DFT results

At the GFN1-xTB (tight binding) level, ordered Ge1.5Si1.5C [Pmm2] (at 1.5 GPa) shows a cell volume per atom of 16.9 A^3/atom.
According to HSE06 hybrid DFT, the Mn-Rh-In compound Mn2RhIn [F-43m] (remark: not the ground state) has an E_f of -0.37 eV atom⁻¹.
At the r2SCAN meta-GGA level, ordered Na0.6Li0.4I [Imm2] (remark: without LO-TO splitting) shows a highest-frequency Γ mode without LO–TO splitting of 327 1/cm.
At the optB88-vdW level, PbGe7 [Pmm2] shows a cell volume per atom of 26.7 A^3/atom.
At the GGA-PBEsol level, the Mn-Co-Sn compound Mn2CoSn [F-43m] (remark: doubtful; without LO-TO splitting) shows a highest-frequency Γ mode without LO–TO splitting of 245 1/cm.
At the GGA-PBEsol level, WC-type NbN [P-6m2] (-3% biaxial strain in the (10-10) plane, other dimensions held) shows a N(E) within ~0.2 eV of E_F of 0.128 states/eV per atom, an orientationally averaged unscreened plasma frequency of 2.252 eV, a (ρλ)_avg over directions of 40.02 10⁻¹⁶ Ω m², an elastic strain energy of 55.08 meV/atom and an average in-plane normal stress (+ tensile, − compressive) of -29.60 GPa. As measured, NbN (Fm-3m) has a plasma energy of 8.89 eV (film, Drude-Lorentz fit to a published dielectric function).
At the HISS level, CsMgSbBr6 [P312] (at 3 GPa) shows a cell volume per atom of 33.1 A^3/atom.
At the HSE06 hybrid DFT level, Cd2BeS2Te [I-4m2] shows a calculated E_g of 1.44 eV.